Calculations on Ag5Cl2PS4 [Amm2] ((010) biaxial strain, ε = +1.6%) with HSE06@PBE yield a theoretical band gap of 2.4 eV. In experiments on unstrained Ag5Cl2PS4 (Amm2), the band gap is 2.71 eV (powder, UV-vis-NIR diffuse reflectance).